Simulation summary

Crystal; Space group; System; Functional; Result; measured
Ti2SnB2 (titanium tin boride); P-6m2; -; r2SCAN; formation energy -0.81 eV/atom; -
MnCoGa; P-3m1; -; r2SCAN; atomic volume 12.7 Å³ per atom; -
Sc2MnFeC2 (scandium manganese iron carbide); P-42m; -; r2SCAN; formation energy -0.35 eV/atom; -
lead monoxide; Cmcm; -; r2SCAN; magnetization M 0.00 Bohr magnetons per atom; -
V2OF3; Amm2; -; r²SCAN+U; "site magnetic moment (max.) 1.93 Bohr magnetons; magnetization 0.83 T; E(lowest non-FM order) − E(FM) 3 meV per magnetic atom"; -
Ca-Cu-Bi compound CaCuBi; P63mc; -; PBE; calculated band gap 0.00 eV; -
Ni2CoFe3O8 (nickel cobalt iron oxide); Imm2; -; r²SCAN+U; crystal density 5.41 g cm⁻³; -
NaBH4; F-43m; -; HSE06; calculated band gap 7.97 eV; -
LiSi2N3; Cmc21; -; derived from the RPA on formation and cohesion (on PBEsol's orbitals); formation energy per nitrogen atom in the random phase approximation -2.43 eV; -
Cr2OBr2; Fddd; -; r²SCAN+rVV10; atomic volume 19.3 Å³ per atom; -
CaFe2Se4; Cccm; -; r2SCAN; "site magnetic moment (max.) 3.40 Bohr magnetons; magnetization 0.00 T"; -
La-Lu-Ir-Pb compound La4LuIrPb2; I4/mcm; -; r2SCAN; "site magnetic moment (max.) 0.22 Bohr magnetons; magnetization 0.01 T; unsigned degree of spin polarisation at EF 58 %; E(lowest non-FM order) − E(FM) 29 meV per magnetic atom"; -
RbScBr3 (rubidium scandium bromide); P63/mmc; -; r²SCAN+rVV10; bulk modulus B0 22 GPa; -
CsAgCoF6 (cesium silver cobalt fluoride); C2/c; -; r²SCANh; calculated band gap 2.27 eV; -
Li-Y-Pt-Sn compound LiYPtSn; F-43m; -; PBE; atomic volume 19.1 Å³ per atom; -
KCuPdO2; Imma; -; r2SCAN; "crystal density 4.77 g cm⁻³; decomposition energy (negative if stable) 27 meV/atom"; -
LaCuCdAs2; P3m1; -; HSE06; calculated band gap 0.51 eV; -
diantimony trioxide; Cmc21; -; PBE; magnetization M 0.00 Bohr magnetons per atom; -
Pd3Mo2Cl12 (palladium molybdenum chloride); P2/m; -; r²SCAN+U+rVV10; formation energy -0.88 eV/atom; -
GdRuB2 (gadolinium ruthenium boride); Pnma; -; r2SCAN; formation energy -0.59 eV/atom; -
diarsenic trioxide; P4122; -; r²SCAN+D4; atomic volume 13.8 Å³ per atom; As2O3 (P21/c): volume 16.56 Å³/atom (diffraction)
WMoO6 (tungsten molybdenum oxide); Pc; -; r2SCAN; formation energy -2.18 eV/atom; -
Cs7Au5O2 (cesium gold oxide); Immm; -; PBE; formation energy -0.63 eV/atom; -
K3NaO2 (potassium sodium oxide); R-3m; -; HSE06; calculated band gap 2.94 eV; -
MgTiMo2O6 (magnesium titanium molybdenum oxide); Imm2; -; r²SCAN with spin-orbit coupling; "weak FM moment per magnetic site 0.080 Bohr magnetons; angle of spin canting 1.66 °"; -
GdMnB2 (gadolinium manganese boride); Pnma; -; r2SCAN; formation energy -0.43 eV/atom; -
norsethite barium magnesium carbonate; R-3m; -; HSE06; magnetization M 0.00 Bohr magnetons per atom; -
O3-Ni2Na3SbO6; -; -; HSE06; calculated band gap 4.12 eV; -
GdLa3O4Cl4; Pmm2; -; r2SCAN; magnetization M 0.00 Bohr magnetons per atom; -
orthorhombic perovskite barium plumbate; -; -; r2SCAN; bulk modulus B0 117 GPa; -
Ru5YSi3B; P4/nmm; no spin; r2SCAN; "crystal density 8.11 g cm⁻³; cohesive energy (E_coh) 6.14 eV/atom; density of states at the Fermi level 0.641 per eV per atom"; -
Mg2OsH6 (magnesium osmium hydride); Fm-3m; -; PBE; "crystal density 5.46 g cm⁻³; decomposition energy (negative if stable) -100 meV/atom; cohesive energy (E_coh) 3.10 eV/atom"; -